Simulation summary

r²SCAN predicts that the (100) monoclinic BiSbO3 surface (P2_1/c, no. 14) has an ionization energy of 5.66 eV.
r²SCAN predicts that monoclinic Sc2Te3 (scandium sesquitelluride) (C2/m, no. 12) has a volume per atom of 30.3 Å³ per atom. In the lab, Sc2Te3 (Fddd) shows a volume of 29.41 Å³/atom (298 K, diffraction).
r²SCAN predicts that hexagonal Ti5SiSb3 (P6_3/mcm, no. 193) has a bulk modulus B0 of 125 GPa.
r²SCAN gives the (110) tetragonal AcGe3 surface (I4/mmm, no. 139) a specific surface energy of 0.70 J/m2.
HSE06 gives orthorhombic AlRuO4 (Cmmm, no. 65) a calculated direct band gap of 0.69 eV.
r²SCAN predicts that cubic Ti(CO3)2 (titanium(IV) carbonate) (Pa-3, no. 205) has a volume per atom of 11.8 Å³ per atom.
r²SCAN predicts that triclinic Ag8Ru8O27 (P1, no. 1) has a volume per atom of 11.7 Å³ per atom.
r²SCAN predicts that tetragonal Ag2AlBSe4 (I-4, no. 82) has a volume per atom of 21.8 Å³ per atom.
r²SCAN gives tetragonal LaPdAsO (P4/nmm, no. 129) a mass density of 7.42 g/cc, a formation energy ΔEcp relative to the most competing phases of 174 meV atom⁻¹, a cohesive energy of 5.32 eV atom⁻¹ and a DOS(EF) of 0.21 per eV per atom.
r²SCAN predicts that trigonal Fe2Pd7 (P-31m, no. 162) has a volume per atom of 14.5 Å³ per atom.
r²SCAN gives the C_i defect in hexagonal CaPd6Ag (P6_3/mmc, no. 194) a binding energy of a single interstitial C atom of -0.12 eV, a volume change on inserting one C atom of 8.1 Å³ and a change in total cell magnetisation on addition of one carbon atom of 0.00 Bohr magnetons.
the study of adsorption in HSE06 (starting from r2SCAN+rVV10's structures) gives the (100) orthorhombic Sc3RhS6 surface (Fdd2, no. 43) (slab: large) an E_ads(H) from HSE06 of -0.07 eV.
r2SCAN+rVV10 gives monoclinic Ba4Sb2Te (Cc, no. 9) a bulk modulus B0 of 30 GPa.
PBEsol predicts that hexagonal Pd2HfGa (P6_3/mmc, no. 194) has a bulk modulus B0 of 171 GPa.
r2SCAN+rVV10 predicts that monoclinic RbScTe2O8 (P2/c, no. 13) has a mass density of 5.19 g/cc, a formation energy ΔEcp relative to the most competing phases of 80 meV atom⁻¹ and a cohesive energy of 4.52 eV atom⁻¹.
r2SCAN+rVV10 gives Lu2ZrN2 (P-3m1) a volume per atom of 15.7 Å³ per atom.
r²SCAN gives the (1-10) surface of BiW2S4Cl2F (P1) (remark: perhaps lowered by a distortion) a specific surface energy of 0.97 J/m2.
r2SCAN+rVV10 gives the (100) tetragonal Sc4Zr2Ti3Al19 surface (P4/mmm, no. 123) a specific surface energy of 1.77 J/m2.
HSE06 predicts that weberite-type cadmium pyroantimonate has a calculated direct band gap of 2.60 eV and a calculated Eg (with SOC) of 2.60 eV.
r²SCAN predicts that the (10-10) hexagonal Nb14CrB30 surface (P6/mmm, no. 191) has a specific surface energy of 2.70 J/m2.
r2SCAN+U+rVV10 gives monoclinic AgNi2CoO6 (C2/m, no. 12) a calculated direct band gap of 1.17 eV.
r²SCAN gives pyrochlore neodymium zirconium oxide a heat of formation of -3.76 eV atom⁻¹. When it is measured, the formation enthalpy is -4122 kJ/mol (298 K).
r²SCAN predicts that the neutral V_O defect in triclinic Tl3Sc5O12 (P1, no. 1) has a change in total supercell magnetisation on introducing a vacancy of 0.00 Bohr magnetons.
r²SCAN predicts that the (150) surface of BaZnOS (Cmcm) has a specific surface energy of 0.57 J/m2.